DFT results

compound; symmetry; system; observed; theory; remark; calculated band gap E_g [eV]
RuPtAl2; P4/mmm; P4/mmm order with 67% unlike pairs; -; HSE06; -; 0.00
YNbO4; P-4m2; -; YNbO4 (monoclinic fergusonite, C2/c): band gap 4.56 eV (powder, 300 K, diffuse reflectance); evGW0@r2SCAN; -; 3.05
I3Np; P63/m; -; -; HSE06+SOC; not the ground state; 2.27
Fe3Ti5; Cmmm; -; -; PBEsol; -; 0.00
Ag2Co3Cu2; Cm; -; -; PBEsol; -; 0.00
In4PAsSb2; C2; -; -; HSE06; -; 0.33
O4Ru; C2/c; under 1.5 GPa pressure; -; GW (G0W0@r2SCAN); -; 5.17
As3MnNi4Y2; P-4m2; -; -; HSE06; -; 0.00
Heusler InNi2U; -; ε_biax = +3.6% in the (001) plane; unstrained InNi2U (MnCu2Al type, Fm-3m): band gap 0 eV (a metal, no gap); r2SCAN+rVV10; -; 0.00
BaRa2Al3Si3H3; R3; -; -; HSE06; -; 1.29
stannite CdCu2GeSe4; -; ε_biax = +1% in the (001) plane; unstrained CdCu2GeSe4 (α, stannite type, I-42m): band gap 1.29 eV; HSE06; -; 0.78
MoSiZr; I4/mmm; -; -; HSE06; -; 0.00
OSe2SiSr; P212121; -; -; HSE06; -; 4.35
Co3Ni2Pt; P2/m; uniaxial [010] strain of +1.5%; -; PBEsol+DMFT; -; 0.00
MnGe2; I4/mmm; -; -; HISS; -; 0.00
AgBa2O6Sb; I4/m; uniaxial [001] strain of -2.4%; -; HSE06; doubtful: the k-points may have missed a band edge, or a crossing of bands; 1.91
SrMgGa4; P-6m2; -; -; vdW-DF-cx; -; 0.00
AlGa7N8; Cm; under 6 GPa pressure; -; HSE06@PBE; -; 3.65
B6VW4; Cmmm; using the Ta4VB6 cell parameters; -; SOGGA11; -; 0.00
C6H6In2F2O4; P-1; under 0.5 GPa pressure; -; rVV10; -; 3.22
BaCdAu2As2; P-3m1; -; -; HSE12s; -; 0.00
Zr3S2Se2Te2; P-3m1; +2% biaxial strain in the (0001) plane; -; HSEsol; -; 0.33
LaZrNbO6; P-31c; on the lattice of LaTiNbO6; -; r²SCAN; -; 4.22
Bi4S7Sn; Cm; -; -; HSE06; -; 0.87